formula	space group	system	functional	result	expt.
Ca3MgO4	I-43m	-	r²SCAN	calculated bandgap energy 4.51 eV	-
Mn2Co8Ir10B	R-3m	-	r²SCAN	E_f -0.05 eV/atom	-
LiIrTeO6	P-31c	-	r²SCAN	largest atom-resolved magnetic moment 0.79 μB; saturation magnetization 0.00 T; unsigned degree of spin polarisation at EF 0.00 %; min(E_non-FM) − EFM -5 meV per magnetic atom	-
SmCoGe2	Immm	(105) surface plane, non-spin-polarized	r²SCAN	surface energy σ 1.19 J m⁻²	-
CaAlSnN3	R3m	-	HSE06	magnetization M 0.00 μ_B/atom	-
chalcopyrite CuAlTe2	-	-	HSE06	calculated minimum direct band gap 2.22 eV; calculated SOC-corrected band gap 2.02 eV; ρ_calc 5.19 g cm⁻³; decomposition energy ΔEd (compound minus competing phases) -71 meV atom⁻¹	band gap = 2.06 eV (chalcopyrite, 300 K), band gap = 2.06 eV, density = 5.5 g/cm³ (chalcopyrite)
NaTaWO6	Cc	-	HSE06	calculated bandgap energy 3.67 eV	-
Zr11N15	C2/m	-	r²SCAN	V/N 13.7 A^3/atom	-
Zn2TiON2	P6_3mc	-	HSE06	magnetization M 0.00 μ_B/atom	-
Pb2Ti3O8	C2/m	-	r²SCAN	E_f -2.70 eV/atom	-
wurtzite CuI	-	(10-10) surface plane	r²SCAN	surface energy σ 0.14 J m⁻²	-
Cs3CoFeWN4	P1	-	r²SCAN	largest atom-resolved magnetic moment 2.81 μB; saturation magnetization 0.00 T; min(E_non-FM) − EFM -48.2 meV per magnetic atom	-
wurtzite BeO	-	-	r²SCAN	V/N 6.9 A^3/atom	volume = 6.90 Å³/atom (diffraction)
Ac3V2N6	I4/mmm	-	r²SCAN	ρ_calc 8.75 g cm⁻³; decomposition energy ΔEd (compound minus competing phases) -39 meV atom⁻¹; atomisation energy per atom 5.84 eV/atom; DOS(EF) 0.23 per eV per atom	-
AlCr2VO6	R3	-	r²SCAN	ρ_calc 4.88 g cm⁻³	-
HgZn2BeTe4	P-42m	(201) surface plane	r²SCAN+rVV10	surface energy σ 0.46 J m⁻²	-